Simulation summary

- LiYF4 (No. 88): r2SCAN mean atomic volume 11.9 Å³ per atom; vs observed: volume 11.93 Å³/atom (diffraction)
- CuZn2AlS4 (No. 121): ensemble Monte Carlo (on r²SCAN's valleys corrected by HSE06) (v_peak − v_d(2E_peak))/v_peak for electrons 25 %, maximum of the electron velocity–field curve 1.74 10⁷ cm/s, applied field needed to bring electrons to 90% of their highest drift velocity 55 kV/cm, MC-simulated electron mobility μ_n along the applied field 460 cm2/V·s, threshold field E_th for peak electron velocity 75 kV/cm, average energy per electron in an electric field of 100 kV/cm 0.499 eV